First-principles data

crystal	symmetry	case	method	remark	result	experiment
SnGeS2Se2	Pm, monoclinic	[001] axis strained uniaxially by +1.6%	PET-OMAD-S+D3(BJ) (machine-learned potential)	without LO-TO splitting	highest optical phonon frequency at Γ 322 cm⁻¹	-
AlGa2In2Sb5	R3m, rhombohedral	ε_biax = +1.5% in the (0001) plane	DFT (PBE)	-	lowest Γ-point phonon frequency excluding acoustic modes (imaginary reported as negative) 27.35 cm⁻¹	-
Rb2TlBiCl6	Fm-3m	on the lattice of Cs2TlBiCl6	HSE06@PBE	-	calculated lowest direct band-gap energy E_dir 2.434 eV	-
CuBiS2	R3m	-	DFT (PBEsol)	-	ΔHf -0.1 eV atom⁻¹	CuBiS2 (Pnma): formation enthalpy = -138.2 kJ/mol (298 K, EMF)
Al2B2N3As	P3m1, trigonal	-	PBE+D3(BJ)	-	mean atomic volume 13 Å3/atom	-
Al2Ga3InSb6	Cm, monoclinic	[010] axis strained uniaxially by -1.6%	DFT (PBEsol)	-	maximum distance from Sb to its first-shell neighbors 2.788 Å; avg. transverse strain εT 0.398 %	-
HfZrCN	R3m, rhombohedral	-	DFT (PBE)	doubtful: it includes the strain energy of another functional's geometry	ΔHf -1.5 eV atom⁻¹	-
KZnP	P63/mmc	+1% biaxial strain in the (0001) plane	revPBE	-	calculated electronic band gap 0.8 eV	-
Rh	Fd-3m, cubic	-	DFT (PBE)	-	net magnetic moment μ 0.5 μ_B/atom	-
WVO5	Amm2, orthorhombic	-	LAK	doubtful: it includes the strain energy of another functional's geometry	ΔHf -2.4 eV atom⁻¹	-
ordered ZnTe0.25Se0.75	P-43m, cubic	at a pressure of 8 GPa	DFT (PBE)	doubtful	ε∞ (isotropic average) 7.638; zero-frequency electronic refractive index (directional average) 2.764	-
SiO2	Fd-3m	-	non-SCC DFTB (tight binding)	-	mean atomic volume 16 Å3/atom	volume = 15.04 Å³/atom (diffraction)
Pb2TiSnO6	I4/m	-	MACE-MPA-0 (machine-learned potential)	-	lowest Γ-point phonon frequency excluding acoustic modes (imaginary reported as negative) -67.67 cm⁻¹	-
NbTaLi2O6	R-3, rhombohedral	-	DFT (LDA)	doubtful	harmonic mean of the directional hole effective masses 1.608 m_e	-
wurtzite BeSe	P63mc	-	DFT (PBE)	-	mean atomic volume 17 Å3/atom	-
In6Se7	P21/m, monoclinic	-	DFT (r2SCAN)	-	mean atomic volume 26 Å3/atom	In6Se7 (P21): volume = 25.55 Å³/atom (diffraction)
Re2TaTi	Pmmm, orthorhombic	-	DFT (PBE)	-	mean atomic volume 16 Å3/atom	-
AlBNAs	P3m1, trigonal	-	DFT (r2SCAN)	-	harmonic mean of the directional hole effective masses 0.306 m_e; Voigt–Reuss–Hill shear modulus 113.6 GPa; Hill Young's modulus EH 275.2 GPa; elastic tensor component C11 357.8 GPa; elastic tensor component C12 76.18 GPa	-
beta-SbO2	C2/c, monoclinic	[100] axis strained uniaxially by +1.5%	DFT (PBEsol)	-	lattice parameter a 12.25 Å; lattice constant b 4.853 Å; c-axis length 5.395 Å; density 6.587 g/cm³; mean nearest-neighbour distance 2.010 Å; smallest first-neighbour distance of antimony 1.982 Å	SbO2 (C2/c): a = 12.057, b = 4.835, c = 5.384 Å (single crystal, single-crystal X-ray diffraction, on the paper's own axes); unstrained SbO2 (orthorhombic, Pna21): density = 6.64 g/cm³ (298 K)
Mo2WTaAs4	P-6m2, hexagonal	-	SevenNet-l3i5 (machine-learned potential)	-	ΔHf 0.3 eV atom⁻¹	-
W2HfN3	P2/m, monoclinic	-	DFT (PBE)	-	lattice parameter a 5.279 Å; lattice constant b 3.081 Å; c-axis length 7.923 Å; density 15.16 g/cm³; mean nearest-neighbour distance 2.163 Å; conventional-cell β 90.84 degrees	-
PbGe3	P-4m2, tetragonal	-	r²SCAN+rVV10	-	calculated electronic band gap 0.0 eV	-
Sn6SSe2Te3	C2/m, monoclinic	biaxially strained by +2% in the (001) plane, cell otherwise fixed	PET-OMAD-S (machine-learned potential)	-	strain energy per atom 7.036 meV/atom; average in-plane normal stress (+ tensile, − compressive) 1.902 GPa	-
Sc2GaBN4	Pm, monoclinic	using the GaAl2BN4 cell parameters	DFT (LDA)	-	harmonic mean of the directional hole effective masses 1.419 m_e	-
TiSn3O8	Fmm2	at 3 GPa	SevenNet-0+D3(BJ) (machine-learned potential)	-	mean atomic volume 27 Å3/atom	-
HfGeO4	P-4m2, tetragonal	at a pressure of 8 GPa	PET-OMat-S+D3(BJ) (machine-learned potential)	-	mean atomic volume 10 Å3/atom	HfGeO4 (I41/a) at ambient pressure: volume = 10.34 Å³/atom (diffraction)
In4ZnMgO8	F-43m, cubic	-	DFT (PBEsol)	doubtful	harmonic mean of the directional hole effective masses 1.590 m_e	-
Hg2Zn2Se3Te	Pm	-	DFT (PBEsol)	-	ΔHf -0.4 eV atom⁻¹	-
Sc2YN3	P-3m1, trigonal	-	DFT (r2SCAN)	-	B0 195 GPa	-
TiCuRbN2	P-4m2, tetragonal	[100] axis strained uniaxially by -3%	DFT (PBE)	-	harmonic mean of the directional hole effective masses 1.315 m_e	-
MgKSb	P4/nmm, tetragonal	ε_biax = -1.5% in the (110) plane	r²SCAN+D4	-	strain energy per atom 2.695 meV/atom; average in-plane normal stress (+ tensile, − compressive) -0.966 GPa	-
ordered KBr0.5I0.5	P4/mmm, tetragonal	-	DFT (PBE)	-	lowest Γ-point phonon frequency excluding acoustic modes (imaginary reported as negative) 26.58 cm⁻¹; ε∞ (isotropic average) 3.026	-